We ran DD-RSH-CAM with spin-orbit coupling on Cl4KTl3 (Pm-3m) and found that its computed band-gap energy is 3.6 eV.
We ran r²SCAN+rVV10 on AlInNa2S4 (I-4) and found that its formation enthalpy is -1.2 eV per atom.
We ran r²SCAN on CuNaTe (F-43m) and found that its cell volume per atom is 22 A^3/atom. Measurements on CuNaTe (P4/nmm) find a volume of 22.73 Å³/atom (diffraction).
When chalcopyrite-ordered AsGa2Sb is calculated with r²SCANh, the net magnetization is 0.0 μB per atom.
When F4InTl (P4/mmm) is calculated with r²SCAN, the net magnetization is 0.0 μB per atom.
When Am2LaNiO6 (P2/m) is calculated with r²SCAN, the largest atom-resolved magnetic moment is 5.07 Bohr magnetons, the saturation magnetisation μ_0M_s is 0.95 T, the magnitude of the spin polarization at the Fermi level is 100 % and the E(lowest non-FM order) − E(FM) is 25 meV per magnetic atom.
We ran the learned potential PET-OMat, at its own relaxed structure and not DFT's on TbScNiSb2 (P-6m2) and found that its MLIP-relaxed volume is 22.89 A^3/atom, its MLFF-predicted E_form after MLFF relaxation is -0.863 eV per atom and its ML-potential decomposition energy (negative if stable, all structures relaxed with the same potential) is 124 meV per atom.
We ran r²SCAN on B2BeO4 (I-4) and found that its electronic contribution to the dielectric constant from r2SCAN is 2.98.
We ran r²SCAN+U on CoF6Mn2 (P-1) and found that its computed band-gap energy is 3.4 eV.
When CaGeSr (Pnma) (temperature: 900) is calculated with scattering in proportion to the density of states in r²SCAN with spin-orbit coupling, the undoped Seebeck coefficient at 900 K (scattering rate proportional to the DOS) is -474 uV/K.
We ran r²SCAN+rVV10 on H8O9P2 (P1) (nonmagnetic calculation) and found that its computed band-gap energy is 6.3 eV.
When Ba5(Se3)(HF2)2F6 (P1) (start: HSE06) is calculated with GW (G₀W₀@HSE06), the computed band-gap energy is 3.5 eV.